DFT results

ordered In<sub>0.8</sub>Ga<sub>0.2</sub>P<sub>0.8</sub>As<sub>0.2</sub> (Cm, No. 8) / PBE / lattice parameter along the a axis: 7.244 Å / b: 4.183 Å / c: 17.29 Å
Li<sub>2</sub>AgSb (F-43m, No. 216) / r²SCAN / lattice parameter along the a axis: 6.615 Å / mass per unit volume: 5.587 g/cm3 / avg. NN distance r<sub>NN</sub>: 2.865 Å / mean Sb–neighbor distance (8 nearest neighbors): 2.865 Å [measured: a = 6.583 Å (diffraction)]